DFT results

InAl3Ga2N6 in P1, No. 1 / HSE06 / calculated band-gap energy 3.4 eV
AlGaY2N4 in C2/m, No. 12, +1% [010] uniaxial strain / HSE06 / calculated band-gap energy 2.2 eV
PdCaP in P63/mmc, No. 194, under biaxial strain of +2% in the (10-10) plane, other dimensions fixed / LDA / calculated band-gap energy 0.0 eV
indium monosulfide in P63/mmc, No. 194, at 4 GPa / HSE06+D3 / calculated band-gap energy 1.9 eV; vs experiment: InS (Pnnm) at ambient pressure: band gap = 1.9 eV (single crystal, 300 K, optical measurements)
cadmium diarsenide in I4122, No. 98, under biaxial strain of +2% in the (110) plane / sX-LDA / calculated band-gap energy 0.5 eV; vs experiment: unstrained CdAs2 (tetragonal, I4122): band gap = 1.0 eV
Mg2Ca2SiGe in Pmc21, No. 26 / r2SCAN+D3(BJ) (remark: doubtful: the gap is so narrow that the bands may be crossed or inverted) / calculated band-gap energy 0.1 eV
CrTi2HfC4 in C2/m, No. 12 / HSE06 / calculated band-gap energy 0.0 eV
Cu2LuLaO6 in R32, No. 155, at 8 GPa / SCAN / calculated band-gap energy 0.0 eV
ZnLaHg4 in Pmma, No. 51 / HSE12s / calculated band-gap energy 0.0 eV
TaHfAlO6 in P42nm, No. 102 / evGW@r2SCAN / calculated band-gap energy 5.2 eV
SnRu3Cr2 in P4/mmm, No. 123 / PBEsol+DMFT / calculated band-gap energy 0.0 eV
Ir3FeHf2 in Cmmm, No. 65, +0.75% [001] uniaxial strain / HSE06 / calculated band-gap energy 0.0 eV
Cu3Ni4Co in Cmm2, No. 35 / LDA / calculated band-gap energy 0.0 eV
Ag3Pt in I4/mmm, No. 139 / HSE06 / calculated band-gap energy 0.0 eV
Ga2CdMgBa in F222, No. 22, lattice parameters set to BaMgZnGa2 values / r2SCAN / calculated band-gap energy 0.0 eV
CsRbK4I6 in C2/m / HSE06 / calculated band-gap energy 4.8 eV
CdI2-type germanium disulfide / rev-vdW-DF2 / calculated band-gap energy 0.5 eV; vs experiment: GeS2 (phase not stated): band gap = 3.4 eV
Pb4SSe2Te in Cccm, No. 66 / mTASK / calculated band-gap energy 1.3 eV
C5H13Cl3N2Cd in P21 / HSE06+D3 / calculated band-gap energy 5.9 eV
MnCr2ZrO8 in Cm, No. 8, lattice parameters set to TiCr2MnO8 values / PBEsol / calculated band-gap energy 0.0 eV
BaCuSO in Pmmm, +0.75% uniaxial strain along [001] / PBEsol / calculated band-gap energy 0.0 eV
AuAlB4 in P6/mmm, No. 191, at 6 GPa / MN12-L / calculated band-gap energy 0.0 eV
Bi2Tl2Ca in P63/mmc, No. 194 / HSE06 / calculated band-gap energy 0.0 eV
In3Ga4N7 in R3m, No. 160 / HSE06 / calculated band-gap energy 1.7 eV